1. ordered ZnSe0.5S0.5 [P3m1]: r²SCAN calculated smallest direct gap 2.057 eV
2. PdSeS [Pca21], (100) surface, 11.5 Å film: HSE06 calculated smallest direct gap 0.975 eV; vs observed: bulk PdSeS (alloy, Pbca): band gap 0.65 eV
3. In6Se5S [Cm], sheet, 2 layers: r2SCAN+rVV10 calculated smallest direct gap 1.562 eV
4. o-HfO2(100) surface [Pca21], 7.8 Å thick layer: HSE06@PBE calculated smallest direct gap 5.928 eV; vs observed: bulk HfO2 (monoclinic, P21/c): smallest direct gap 5.61 eV (powder, 300 K, diffuse reflectance)
5. GeSc2Te4(100) surface [I-4m2], 5.9 Å thick layer: PBEsol calculated smallest direct gap 1.266 eV
6. BiAsSeTe2 [R3m]: r2SCAN+D4 (remark: doubtful: the gap is so narrow that the bands may be crossed or inverted) calculated smallest direct gap 0.122 eV
7. Bi2Te3 [R-3m]: HSEsol calculated smallest direct gap 0.548 eV; vs observed: smallest direct gap 0.18 eV
8. SnSSe [C2/m], isolated sheet, 1 ML: LDA calculated smallest direct gap 0.943 eV